Computed values

rhombohedral titanous fluoride by LDA (remark: in its own antiferromagnetic order) => total magnetic moment per atom 0.00 μB per atom
Lu [P63/mmc] by LDA => total magnetic moment per atom 0.00 μB per atom
chalcopyrite AgFeSe2 [I-42d] by rev-vdW-DF2 (remark: in its own antiferromagnetic order) => total magnetic moment per atom 0.00 μB per atom
Co₂Si (dicobalt silicide) [No. 62] by PBE0 (remark: in its own antiferromagnetic order) => total magnetic moment per atom 0.00 μB per atom
Ni₂ZrAl [No. 225] by r2SCAN => total magnetic moment per atom 0.00 μB per atom
VMoO₅ (vanadyl molybdate) [No. 85] by revPBE+D3 (remark: D3 may have made this false; in its own antiferromagnetic order) => total magnetic moment per atom 0.00 μB per atom
tetragonal Mo5Si3 [I4/mcm] by AM05 => total magnetic moment per atom 0.00 μB per atom
LaCoGe₃ [No. 107] by vdW-DF-cx => total magnetic moment per atom 0.00 μB per atom
MnWO₄ (manganese tungsten oxide) [No. 13] by AM05 (remark: in its own antiferromagnetic order) => total magnetic moment per atom 0.00 μB per atom
jamesonite (Pb₄FeSb₆S₁₄) by r2SCAN+rVV10 (remark: in its own antiferromagnetic order) => total magnetic moment per atom 0.00 μB per atom
Gd₃Ga₅O₁₂ (GGG) [No. 230] by r2SCAN+D3 (remark: in its own antiferromagnetic order) => total magnetic moment per atom 0.00 μB per atom
Zr2Ga [I4/mcm] by SCAN => total magnetic moment per atom 0.00 μB per atom
K₂FeGe₃Se₈ [No. 4] by r2SCAN+D3 (remark: D3 may have made this false; in its own antiferromagnetic order) => total magnetic moment per atom 0.00 μB per atom
Y2C electride [R-3m] by revTPSS => total magnetic moment per atom 0.10 μB per atom
FeB-type lanthanum monosilicide [No. 62] by MS2 => total magnetic moment per atom 0.00 μB per atom
rhodochrosite (MnCO3) [R-3c] by vdW-DF3-opt2 (remark: in its own antiferromagnetic order) => total magnetic moment per atom 0.00 μB per atom
gamma′-tetrairon mononitride by PBE0 => total magnetic moment per atom 2.28 μB per atom; vs lab value: saturation moment per atom 1.76 μB (γ', low temperature)
A15 Cr₃Ga [No. 223] by vdW-DF3-opt2 => total magnetic moment per atom 0.00 μB per atom
C15 LaRh₂ [No. 227] by MS2 => total magnetic moment per atom 0.00 μB per atom
ilmenite NiTiO3 [R-3] by PBE0 (remark: in its own antiferromagnetic order) => total magnetic moment per atom 0.00 μB per atom; vs lab value: saturation moment per atom 0.446 μB (in a saturating field, 1.5 K, pulsed-field magnetisation)
L12 TaRh3 [Pm-3m] by PBE0 => total magnetic moment per atom 0.04 μB per atom
V₆O₁₃ (hexavanadium tridecaoxide) [No. 12] by BEEF-vdW => total magnetic moment per atom 0.12 μB per atom
CeIn₃ [No. 221] by PBE0 (remark: in its own antiferromagnetic order) => total magnetic moment per atom 0.00 μB per atom
EuGa2Se4 [Fddd] by vdW-DF-cx => total magnetic moment per atom 0.00 μB per atom